Simulation summary

Q: What does DD-RSH-CAM give for MgSc2Se2Te2 (P1) (on the lattice of MgGa2Se2Te2)?
A: The calculated VBM–CBM gap is 2.38 eV.

Task: estimate the HSE06 result for Ge2S3Te (P3m1) (on the lattice of Hf2S3Te).
Answer: calculated VBM–CBM gap 0.00 eV

Q: What does r2SCAN give for Nb7Au intermetallic (P4/mmm) (at 4 GPa)?
A: The calculated VBM–CBM gap is 0.00 eV.

Task: estimate the AM05 result for AlBNP (P3m1) (-0.75% biaxial strain in the (0001) plane).
Answer: calculated VBM–CBM gap 1.08 eV

Q: What does HSE06 give for potassium silver phosphide (K3Ag3P2) (R-3m)?
A: The calculated VBM–CBM gap is 1.84 eV.

Q: What does TASK give for CaTe (P63/mmc)?
A: The calculated VBM–CBM gap is 2.91 eV.
In experiments on CaTe (Fm-3m), the optical gap is 4.1 eV.

Q: What does r2SCAN+D3(BJ) give for gray Se (-0.75% biaxial strain in the (10-10) plane)?
A: The calculated VBM–CBM gap is 1.18 eV.
In the lab, unstrained Se (P3121) shows a band gap of 1.8 eV (298 K).

Q: What does HSE06 give for indium aluminum gallium nitride (InAl3Ga2N6) (Cm)?
A: The calculated VBM–CBM gap is 3.73 eV.

Task: estimate the HSE06+D3(BJ) result for cinnabar (HgS) (P3221) (+0.8% biaxial strain in the (11-20) plane).
Answer: calculated VBM–CBM gap 2.15 eV
Experiment gives unstrained HgS (hexagonal, P3121) a band gap of 2.0 eV (300 K).

Q: What does LDA give for ordered Ga0.25Al0.75P0.75Sb0.25 (Cm) (-2% uniaxial strain along [010]) (remark: doubtful: the gap is so narrow that the bands may be crossed or inverted)?
A: The calculated VBM–CBM gap is 0.07 eV.

Task: estimate the HSE06 result for B5N4As (I-4).
Answer: calculated VBM–CBM gap 4.19 eV

Task: estimate the DSH result for lithium lutetium sulfide (LiLuS2) (R-3m).
Answer: calculated VBM–CBM gap 3.58 eV

Task: estimate the HLE17 result for GaBP2 (P3m1).
Answer: calculated VBM–CBM gap 1.20 eV

Q: What does CAM-B3LYP give for β-GaSe?
A: The calculated VBM–CBM gap is 4.36 eV.
Experiment gives GaSe (P63/mmc) a band gap of 1.98 eV (295 K, optical absorption).

Task: estimate the DD-r2SCANH result for CdPb2SSe2 (Cmc2_1).
Answer: calculated VBM–CBM gap 1.70 eV

Task: estimate the QSGW result for cubic BaZrO3 (Pm-3m) (+2% uniaxial strain along [001], other dimensions held).
Answer: calculated VBM–CBM gap 5.52 eV
Experimentally, unstrained BaZrO3 (cubic perovskite, Pm-3m) has a band gap of 5.33 eV.

Task: estimate the HSE06 result for ordered Cd0.5Hg0.5S0.5Te0.5 (Cm).
Answer: calculated VBM–CBM gap 0.62 eV

Q: What does HSE06 give for SiC (Imm2) (at 4 GPa)?
A: The calculated VBM–CBM gap is 1.07 eV.
Experiment gives SiC (6H) at ambient pressure a band gap of 3.02 eV (below 5 K).

Q: What does DD-r2SCANH give for MgCd2HgSe4 (I-42m) (+2.4% biaxial strain in the (001) plane)?
A: The calculated VBM–CBM gap is 1.76 eV.

Q: What does N12 give for RhSn2 intermetallic (Fm-3m) (+2% biaxial strain in the (001) plane)?
A: The calculated VBM–CBM gap is 0.00 eV.
In the lab, unstrained RhSn2 (C16, I4/mcm) shows a band gap of 0 eV (a metal, no gap).

Task: estimate the HSE06 result for bismuth tantalum oxide (BiTaO4) (C2/c).
Answer: calculated VBM–CBM gap 4.25 eV
As measured, BiTaO4 (phase not stated) has a band gap of 2.7 eV.

Task: estimate the HSE06+D3(BJ) result for WSSe (R3m).
Answer: calculated VBM–CBM gap 1.48 eV
In the lab, WSSe (R3m) shows an optical gap of 1.84 eV (film, 1 layer, photoluminescence band centre).

Q: What does rMS-RPBEl give for purple plague (AuAl2) (Fm-3m)?
A: The calculated VBM–CBM gap is 0.00 eV.
In experiments on it, the band gap is 0 eV (a metal, no gap).

Task: estimate the r2SCAN result for VMo3Cu4Al4 intermetallic (I4mm).
Answer: calculated VBM–CBM gap 0.00 eV